nickel aluminum antimonide (Ni₂AlSb) (No. 25); PET-OMat-S (machine-learned potential); formation energy -0.20 eV per atom
WNb3 (Pmmm), Re substituting for Nb (site 2 of 3), under -0.8% of biaxial strain in the (100) plane ({110} on the underlying cubic axes), 1 in 24; PET-OMat-S (machine-learned potential); energy of substitution -0.78 eV
monoclinic CrSrO₄; DFT-PBEsol; unit cell dimension a 6.689 angstrom; b 7.372 angstrom; lattice parameter c 8.550 angstrom; D_calc 3.984 g/cc; average nearest-neighbor distance ⟨dNN⟩ 1.797 angstrom; lattice parameter β (conventional cell) 126.4 degrees; vs experiment: a = 7.065, b = 7.376, c = 6.741 Å (monazite-type, P21/n setting, powder XRD, on the paper's own axes), density 3.895 g/cm³ (monoclinic, 288 K)
Sc-Zr-Ga compound ScZrGa₂ (No. 47), (110) slab, film thickness 9.6 Å; DFT-PBEsol; surface energy 1.43 J/m2
Fe₂CaPAs (No. 107), neutral antisite phosphorus on the arsenic sublattice, simulation box of 25 atoms; DFT-r2SCAN; D(E) averaged from about 0.4 eV below to about 0.4 eV above EF 0.476 states/eV per atom
hafnium zirconium oxide (Hf₃ZrO₈) (No. 25), neutral vacant hafnium site (site 1 of 2), relative to the pure elements, supercell of 24 atoms; DFT-PBEsol; E_form 17.09 eV
Ge₅Si (010) surface (No. 44), hydrogen-terminated film, 18.2 Å thick; PBE0@PBE; computed minimum direct energy gap 2.026 eV
α-ScHO₂ (010) surface (No. 62), film thickness 6.5 Å; DFT (LDA); E_vac − E_CBM 2.41 eV